LDA predicts that Au2WS4 (I-42m) has a volume per atom of 21.3 A^3/atom.
HISS predicts that PbMgSnTe₃ (Imm2) has a volume per atom of 31.0 A^3/atom.
HSE06 predicts that V2B3 (Cmcm) (-2% biaxial strain in the (001) plane) has a volume per atom of 7.8 A^3/atom. Measurements on unstrained V2B3 (Cmcm) find a volume of 8.41 Å³/atom (diffraction).
r2SCAN predicts that HgSc₂Se₂Te₂ (C2) has a volume per atom of 33.7 A^3/atom.
HSE06 predicts that TiV₂WN₄ (P3m1) has a volume per atom of 9.1 A^3/atom.
PBEsol+D3 predicts that KMg₄As₃ (R3̄m) has a volume per atom of 24.5 A^3/atom.
LDA predicts that Ca₃As₂ (P3̄m1) has a volume per atom of 25.7 A^3/atom.
HSE12s gives Ir₂Si₃Ge (Pm) a volume per atom of 15.6 A^3/atom.
r2SCAN+D3(BJ) predicts that WSSe (Cm) has a volume per atom of 19.3 A^3/atom.
OFR2 gives Mg₃CdTe₄ (P4̄3m) (uniaxial strain ε = -1% along [111]) a volume per atom of 33.0 A^3/atom.
r2SCAN0 gives BaSr₂Pb₃Se₆ (C2/m) a volume per atom of 31.0 A^3/atom.
PET-MAD-S 1.6 (machine-learned potential) gives Na₄AgI₅ (Immm) a volume per atom of 32.0 A^3/atom.
HSE06 gives Y4LiZn (P4/mmm) a volume per atom of 27.7 A^3/atom.
r2SCAN+D4 gives 8H-ZnS (P63mc) a volume per atom of 19.4 A^3/atom. As measured, it has a volume of 19.71 Å³/atom (8-layer polytype, diffraction).
r2SCAN+SOC predicts that MgAg₂Se₄ (I4₁/a) has a volume per atom of 22.5 A^3/atom.
r2SCAN gives TaNb4Mo (Cmmm) a volume per atom of 17.5 A^3/atom.
r2SCAN gives Ca₂PdNiZn (Imm2) a volume per atom of 20.1 A^3/atom.
LDA gives Ta₂RhNiCu₂Al₂ (P4̄m2) a volume per atom of 13.5 A^3/atom.
r2SCAN+rVV10 gives Ti2ZnN (P63/mmc) (+1.2% uniaxial strain along [1-100]) a volume per atom of 13.0 A^3/atom.
r2SCAN+D4 gives In₃AlP₄ (I4̄2m) a volume per atom of 24.1 A^3/atom.
r2SCAN predicts that Mn₄ZnSSeTe₃ (Cm) (remark: not the ground state) has a volume per atom of 28.0 A^3/atom.
r2SCANh+SOC gives Pb3CdS2Se2 (R3m) (-4.5% uniaxial strain along [11-20]) a volume per atom of 26.4 A^3/atom.
rVV10 predicts that Hf3PtSe8 (P-3m1) (-0.8% biaxial strain in the (0001) plane) has a volume per atom of 24.7 A^3/atom.
TM predicts that RbKAlF₅ (Pmmm) has a volume per atom of 16.6 A^3/atom.